First-principles data

DFT-PBEsol gives NbMo4Si (space group Amm2) (+2% uniaxial strain along [001], other dimensions held) (remark: without LO-TO splitting) a maximum zone-center phonon frequency (no LO-TO splitting) of 304 cm⁻¹.
DFT-PBEsol predicts that GaZr3 (space group P6_3/mmc, hexagonal) has an elastic tensor component C33 of 187.1 GPa, an elastic tensor component C44 of 49.84 GPa, an isotropic Poisson ratio (VRH) of 0.329, a polycrystalline P-wave velocity of 4.796 km/s, a transverse sound velocity vt of the polycrystalline aggregate of 2.420 km/s and an elastic-constant Debye temperature TD of 298.0 K.
DFT-HSE06 gives Zr2As (space group I4/mmm, tetragonal) a wavenumber of the lowest-lying optical phonon at the Brillouin zone centre (negative if imaginary) of 93.80 cm⁻¹.
Experiment gives WP (Pnma) a resistivity of 40 μΩ cm (orthorhombic MnP-type (B31), single crystal, 295 K, four-probe resistivity). DFT-PBEsol gives MnP-type tungsten monophosphide a ρ(300 K) of 35 micro-ohm cm.
DFT-PBEsol predicts that KHS (potassium sulfhydrate) (space group P2_1/m, monoclinic) (-2.4% biaxial strain in the (001) plane) has a static relative permittivity of 6.
DFT-r2SCAN gives Cu2MgB2 (space group I4/mmm, tetragonal) a DOS near EF (about ±0.2 eV) of 0.323 states/eV per atom, a directionally averaged bare plasma frequency of 5.264 eV, a basal-plane Drude plasma energy ħω_p of 5.068 eV, a Drude plasma energy ħω_p along the c axis of 5.637 eV, a mean ρ0 × λ over crystal directions of 11.33 10⁻¹⁶ Ω m² and a c-axis resistivity scaling figure of merit (ρ0λ) of 10.38 10⁻¹⁶ Ω m².
mBEEF predicts that ScLi2NaP2 (space group P-3m1, trigonal) has a V/N of 16 Å³/atom.
PET-OMAD-S (machine-learned potential) predicts that LiBC (lithium borocarbide) (space group P-6m2, hexagonal) has a wavenumber of the lowest-lying optical phonon at the Brillouin zone centre (negative if imaginary) of 369.0 cm⁻¹.
GW (G₀W₀@HSE06) gives AlAuS2 (space group C2/c, monoclinic) (+1.5% biaxial strain in the (001) plane, other dimensions held) a calculated bandgap of 1.7 eV.
WC predicts that Al2PtMo (space group P4/mmm, tetragonal) (-3% biaxial strain in the (001) plane, other dimensions held) has a DOS near EF (about ±0.2 eV) of 0.688 states/eV per atom and a ⟨vF⟩ of 3.382 10⁵ m/s.
DFT-PBEsol predicts that MnCaF6 (space group R-3m, rhombohedral) (on the lattice of SrMnF6) has a maximum local spin moment of 2.493 μ_B.
MS-B86bl gives WHfB2 (space group Amm2, orthorhombic) a calculated bandgap of 0.0 eV.
DFT (LDA) predicts that GaGeIO6 (space group P312, trigonal) has a calculated Eg^dir of 1.102 eV.
PET-OMAD-S (machine-learned potential) gives MoTl6O12 (space group R-3, rhombohedral) an arithmetic mean of the Voigt and Reuss shear moduli of 35.53 GPa, a Hill-averaged Young's modulus of 97.52 GPa, an elastic tensor component C11 of 176.1 GPa, an elastic tensor component C12 of 104.6 GPa, an elastic tensor component C13 of 101.5 GPa and an elastic tensor component C33 of 179.4 GPa.
DFT-PBEsol gives TiSiO4 (titanium orthosilicate) (space group I4_1/a, tetragonal) (remark: without LO-TO splitting) a maximum zone-center phonon frequency (no LO-TO splitting) of 895 cm⁻¹.
MACE-MPA-0 (machine-learned potential) gives La3AsP (space group C2/m, monoclinic) a ΔHf of -1.2 eV atom⁻¹.